{"compound": "ilmenite NiTiO3", "space_group": "R-3", "method": "r²SCAN+rVV10", "remark": "not the ground state", "V/N [Å³/atom]": 9.9, "measured": "volume 10.08 Å³/atom (diffraction)"}
{"compound": "In2AlGaSe4", "space_group": "#1", "method": "SevenNet-l3i5 (machine-learned potential)", "formation enthalpy [eV atom⁻¹]": -0.56}
{"compound": "Mg2TiO4", "space_group": "#164", "method": "PBEsol+DMFT", "maximum long-time d-shell magnetic moment in the paramagnetic phase [Bohr magnetons]": 0.000, "maximum short-time (τ = 0) d-shell moment [Bohr magnetons]": 1.225}
{"compound": "AgCuF6", "space_group": "#148", "method": "rVV10", "magnetization M [μ_B/atom]": 0.00}
{"compound": "BaMg2S3", "space_group": "P-3m1", "method": "PBEsol+D3(BJ)", "formation enthalpy [eV atom⁻¹]": -1.74}
{"compound": "AgPS", "space_group": "#62", "system": "+2.4% equibiaxial strain in (001), other strain components zero", "method": "PET-OMAD-S (machine-learned potential)", "E_strain [meV per atom]": 9.252, "mean biaxial stress (tension positive) [GPa]": 2.868}
{"compound": "Ga4AlP4As", "space_group": "#119", "method": "DFT-HSE06", "V/N [Å³/atom]": 20.9}
{"compound": "Pt2InF8", "space_group": "#12", "method": "HISS", "DOS within ~0.4 eV of EF [states/eV per atom]": 0.167}
{"compound": "Hf2GaC", "space_group": "R-3m", "method": "DFT-PBEsol", "remark": "without LO-TO splitting", "maximum zone-center phonon frequency (no LO-TO splitting) [cm^-1]": 606}
{"compound": "BaBe2As2", "space_group": "#139", "method": "DFT-PBEsol", "V/N [Å³/atom]": 19.2}
{"compound": "Cr5Cu", "space_group": "#65", "method": "PET-OMat-S (machine-learned potential)", "bulk elastic modulus [GPa]": 134}
{"compound": "In2GaTeSe2", "space_group": "#156", "method": "TASK", "average electron effective mass [m_e]": 0.19}
{"compound": "CdMnSn", "space_group": "#129", "method": "rVV10", "remark": "not the ground state", "magnetization M [μ_B/atom]": 0.00}
{"compound": "BiGaO3", "space_group": "#8", "method": "revPBE0", "theoretical E_gap [eV]": 4.28}
{"compound": "Sc2SeS", "space_group": "#160", "method": "DFT-r2SCAN", "V/N [Å³/atom]": 19.0}
{"compound": "MgSrPdAg", "space_group": "#160", "method": "DFT (LDA)", "formation enthalpy [eV atom⁻¹]": -0.44}
{"compound": "Mg6ZnS2Se5", "space_group": "#160", "method": "DFT-HSE06", "V/N [Å³/atom]": 24.8}
{"compound": "La3Tl2Ga", "space_group": "#164", "method": "DFT-r2SCAN", "bulk elastic modulus [GPa]": 53}
{"compound": "LaHTeS", "space_group": "#6", "method": "DFT-r2SCAN", "polycrystalline transverse sound velocity [km/s]": 1.633, "Debye temperature ΘD from the average sound velocity [K]": 182.4}
{"compound": "Cu3Au-type PtCu3", "system": "pressure: 3 GPa", "method": "DFT-HSE06", "DOS within ~0.2 eV of EF [states/eV per atom]": 0.286}
{"compound": "B3AlN2As2", "space_group": "#8", "method": "DFT (LDA)", "V/N [Å³/atom]": 10.6}
{"compound": "AuSn", "space_group": "#11", "method": "DFT-PBEsol", "formation enthalpy [eV atom⁻¹]": -0.19, "measured": "AuSn (hexagonal, P63/mmc): formation enthalpy -30.5 kJ/mol (298 K)"}
{"compound": "TiV2Ru", "space_group": "#216", "system": "pressure: 9 GPa", "method": "DFT-r2SCAN", "V/N [Å³/atom]": 13.3}
{"compound": "BaPBiO6", "space_group": "P312", "method": "AM05", "remark": "doubtful", "harmonic mean of the directional hole effective masses [m_e]": 5.222}
{"compound": "Sc2RuPd", "space_group": "#123", "method": "HISS", "theoretical E_gap [eV]": 0.00}
{"compound": "SrCo2Ge2", "space_group": "I4/mmm", "method": "optPBE-vdW", "DOS within ~0.2 eV of EF [states/eV per atom]": 0.496}
{"compound": "MgCdS2", "space_group": "#123", "method": "DFT-r2SCAN", "volumetric mass density [g/cm3]": 4.355, "average nearest-neighbor distance ⟨dNN⟩ [Å]": 2.674, "a-axis lattice constant [Å]": 3.782, "c [Å]": 5.355, "average distance from the S site to its 6 nearest neighbors [Å]": 2.675}
{"compound": "MnCo2Sn", "space_group": "Fm-3m", "system": "+3% uniaxial strain along [110], other dimensions held", "method": "OFR2", "magnetization M [μ_B/atom]": 1.27, "measured": "unstrained MnCo2Sn (L2_1 Heusler, Fm-3m): saturation moment per atom 1.25 μB (magnetic measurements)"}
{"compound": "Ti3NbIn2", "space_group": "#123", "system": "pressure: 10 GPa", "method": "DFT-PBEsol", "remark": "without LO-TO splitting", "maximum zone-center phonon frequency (no LO-TO splitting) [cm^-1]": 278}
{"compound": "SbGa2B2P5", "space_group": "#160", "system": "pressure: 1.5 GPa", "method": "DFT-r2SCAN", "DOS within ~0.2 eV of EF [states/eV per atom]": 0.228}
{"compound": "1T-TaS2", "system": "+1.2% (0001) biaxial strain", "method": "DFT (LDA)", "lowest ω_opt(Γ) (< 0 if imaginary) [cm^-1]": 223.5}
{"compound": "Zn2SiO4", "space_group": "#65", "method": "DFT-r2SCAN", "V/N [Å³/atom]": 9.6, "measured": "Zn2SiO4 (R-3): volume 12.52 Å³/atom (diffraction)"}